Simulation summary

iron aluminate (Fd$\bar{3}$m) was studied in r²SCAN, where its isotropic shear modulus equals 83.9 GPa, its aggregate Young's modulus equals 222 GPa, its polycrystalline Poisson's ratio ν equals 0.322, its C$_{11}$ equals 277 GPa, its C$_{12}$ equals 174 GPa and its C$_{13}$ equals 174 GPa. Measurements on FeAl2O4 (Fd-3m) find a shear modulus of 84.5 GPa (hercynite, spinel, single crystal, 298 K), a Poisson's ratio of 0.324 (spinel, 298 K, Hill average from single-crystal constants, ultrasonic pulse), a C11 of 266 GPa (hercynite, spinel, single crystal, 298 K) and a C12 of 182.5 GPa (single crystal, MHz ultrasonics).

Within PBE+U, B1 samarium monotelluride (4f electrons not frozen in the core) is found to have an isotropic shear modulus of 21.8 GPa, an aggregate Young's modulus of 53.6 GPa, a polycrystalline Poisson's ratio ν of 0.227, a C$_{11}$ of 81.5 GPa, a C$_{12}$ of 8.2 GPa and a C$_{13}$ of 8.2 GPa.

Within revPBE+D3, Bi12TiO20 (I23) is found to have an isotropic shear modulus of 34.0 GPa, an aggregate Young's modulus of 85.7 GPa, a polycrystalline Poisson's ratio ν of 0.262, a C$_{11}$ of 126 GPa, a C$_{12}$ of 26.9 GPa and a C$_{13}$ of 26.9 GPa. Measurements on Bi12TiO20 (I23) find a C11 of 112 GPa (295 K, piezoelectric resonance) and a C12 of 28 GPa (295 K).

Within vdW-DF2, C15 CaAl$_{2}$ (Fd$\bar{3}$m) is found to have an isotropic shear modulus of 34.7 GPa, an aggregate Young's modulus of 84.6 GPa, a polycrystalline Poisson's ratio ν of 0.220, a C$_{11}$ of 98.6 GPa, a C$_{12}$ of 26.4 GPa and a C$_{13}$ of 26.4 GPa. Experiment gives it a Young's modulus of 85.5 GPa (nanoindentation) and a C11 of 97 GPa.